1. sodium palladium carbide (Na2PdC2) in P-3m1, No. 164: PET-OMat-S+D3(BJ) (machine-learned potential) bulk modulus K 48 GPa
2. molybdenum sulfide (MoS2), nanosheet: DFT-PBEsol electron affinity (EA) 4.2 eV
3. SnGeTe2 in R-3m: DFT-PBEsol (remark: without LO-TO splitting) highest Γ-point phonon frequency 141 1/cm
4. ordered Ga0.75Al0.25Te0.125Se0.875 in P3m1, No. 156: SevenNet-l3i5+D3(BJ) (machine-learned potential) C44 6.22 GPa, Poisson's ratio νH in the Hill approximation 0.299
5. ordered Ge0.5Si0.5O2 in P21212, No. 18: PBEsol+D3 (remark: doubtful: it includes the strain energy of another functional's geometry) ΔEf -2.3 eV atom⁻¹
6. GeSiN2O in Cm, No. 8, under biaxial strain of -1.5% in the (001) plane: PET-OMat-S (machine-learned potential) volume 13 Å^3/atom
7. Ag2BeSiO4 in Pc, No. 7: DFT-PBEsol hole effective mass (harmonic mean over directions) 2.689 m_0
8. ordered ZnTe0.75S0.25 in P-43m, No. 215, under biaxial strain of -1.6% in the (001) plane: DFT-PBEsol hole effective mass (harmonic mean over directions) 0.202 m_0, E(ε) − E(0) 3.376 meV per atom, mean in-plane normal stress in the tension-positive convention -1.205 GPa
9. Lu4MnGa12 in Im-3m: DFT-PBE ΔEf -0.5 eV atom⁻¹
10. zinc-blende GaN in F-43m: MACE-MPA-0 (machine-learned potential) (remark: without LO-TO splitting) highest Γ-point phonon frequency 498 1/cm; vs lab value: highest zone-centre phonon = 552 cm⁻¹
11. ordered In0.5Al0.5Sb in P3m1, No. 156, -0.75% uniaxial strain parallel to [11-20]: DFT-PBEsol (remark: without LO-TO splitting) highest Γ-point phonon frequency 306 1/cm
12. ordered Si0.5Ge0.5 in Ama2, No. 40, -1% uniaxial strain parallel to [010]: GFN1-xTB (tight binding) lowest optical-branch frequency at the BZ center (negative for an imaginary mode) 58.17 1/cm
13. ordered Ta0.5Nb0.5Mo3 in P4/mmm, No. 123: PW91 computed band gap Eg 0.0 eV
14. zirconium titanium vanadium nitride (ZrTi4V2N7) in R3m, No. 160: GFN1-xTB (tight binding) volume 9 Å^3/atom
15. ordered CuIn0.5Al0.5Se2 in P-3m1, No. 164: DFT-PBE bulk modulus K 51 GPa
16. ordered LiTa0.5Nb0.5O3 in R3, No. 146, under biaxial strain of +3% in the (0001) plane: DFT-PBE E(ε) − E(0) 11.49 meV per atom, mean in-plane normal stress in the tension-positive convention 5.637 GPa
17. tin antimonide (Sn5Sb) in Cm, No. 8, [010], [100] shear strain component = +2.25%: DFT-PBE average nearest-neighbor distance 3.075 Å, minimum distance from Sn to its nearest neighbors 3.062 Å, longest Sn–X distance (X = first-shell neighbor) 3.248 Å
18. InCuH2O2 in C2, No. 5, at p = 12 GPa: DFT-PBEsol D(E) averaged from about 0.2 eV below to about 0.2 eV above EF 0.106 states/eV per atom
19. lithium lead silicide (LiPbSi) in P63/mmc, No. 194: DFT-PBEsol density 6.486 g cm⁻³, average nearest-neighbor distance 2.880 Å, unit-cell parameter a 4.931 Å, lattice constant c 5.891 Å, Si-site bond length averaged over the 11 nearest neighbours 3.060 Å
20. platinum palladium ruthenium silicide (PtPd4RuSi3) in Pm, No. 6: DFT-PBE (remark: doubtful: it includes the strain energy of another functional's geometry) ΔEf -0.6 eV atom⁻¹
21. LiAsSe2 in C2/m: PET-OMAD-S (machine-learned potential) lowest optical-branch frequency at the BZ center (negative for an imaginary mode) 60.87 1/cm
22. Nb4AsP3 in Cc, Cc order with 38% unlike pairs: DFT-r2SCAN computed band gap Eg 0.0 eV
23. yttrium scandium aluminum oxide (YScAl2O6) in P-3m1, No. 164, under biaxial strain of +1% in the (10-10) plane: DFT-PBE computed band gap Eg 3.8 eV
24. strontium tungsten oxide (SrWO4) in I41/amd, No. 141: DFT-r2SCAN C33 149.1 GPa, C44 22.58 GPa, Poisson's ratio νH in the Hill approximation 0.348, vL (polycrystal) 4.250 km/s, isotropic aggregate VS 2.054 km/s, Debye temperature ΘD from the average sound velocity 267.8 K
25. tungsten niobium aluminum nitride (WNbAlN3) in P-62m, No. 189: vdW-DF-cx (remark: doubtful: it includes the strain energy of another functional's geometry) energy relative to the P-6 ordering -8.956 meV per atom
26. Mg2ZnO3 in I4/mmm, +1.5% biaxial strain in the (001) plane, other dimensions held: DFT-PBEsol E(ε) − E(0) 4.565 meV per atom, mean in-plane normal stress in the tension-positive convention 5.323 GPa
27. MgHgS2 in R3m, -1.6% uniaxial strain along [11-20]: PET-MAD-S 1.6 (machine-learned potential) E(ε) − E(0) 0.909 meV per atom, axial stress under uniaxial loading (tensile positive) -0.726 GPa
28. titanium cobalt nickel silicide (TiCoNiSi3) in R3m, No. 160, under biaxial strain of +1% in the (0001) plane: DFT-PBE unit-cell parameter a 3.879 Å, lattice constant c 19.36 Å, density 4.931 g cm⁻³, average nearest-neighbor distance 2.350 Å, minimum distance from Ni to its nearest neighbors 2.384 Å, longest Ni–X distance (X = first-shell neighbor) 2.519 Å
29. Ag5Al3 in C2: DFT (LDA) density 8.251 g cm⁻³, average nearest-neighbor distance 2.724 Å, unit-cell parameter a 5.569 Å, b 8.067 Å, lattice constant c 6.201 Å, conventional-cell β 116.3 degrees
30. Ca-Ti-Co compound CaTiCo10 in P6/mmm, No. 191, -4.5% biaxial strain in (0001), no Poisson relaxation: DFT-PBEsol (remark: doubtful) total magnetic moment per atom 1.1 μB per atom
31. ordered BaZr0.5Ti0.5O3 in P4/mmm, No. 123: DFT-PBEsol ΔEf -3.3 eV atom⁻¹
32. Sn3Ge2Si in P3m1: MACE-MPA-0 (machine-learned potential) ΔEf 0.1 eV atom⁻¹